1. Al$_2$GaN$_3$ (#8), Cm site ordering, fraction of unlike pairs = 44%: DFT (PBEsol) (remark: doubtful: it includes the strain energy of another functional's geometry) energy measured from that of the Cm ordering with an unlike-pair fraction of 50% 0.472 meV atom⁻¹
2. Al$_2$NiRu (#123), +1.2% strain applied along the [001] axis: DFT-LDA DOS at E$_F$ 0.341 states/eV per atom, Fermi velocity averaged over the Fermi surface 5.487 10⁵ m/s, E$_{strain}$ 1.468 meV atom⁻¹, axial stress under uniaxial loading (tensile positive) 3.202 GPa
3. Ba$_2$O$_6$TiZr (#123), at 4 GPa: PW91 calculated band gap E$_g$ 1.81 eV; vs experimental value: Ba2O6TiZr (alloy, Pm-3m) at ambient pressure: band gap 3.3 eV (diffuse reflectance)
4. AlAsBiP (#25), at 2 GPa: DFT (PBE) (remark: doubtful) average DOS within approximately ±0.2 eV of the Fermi level 0.184 states/eV per atom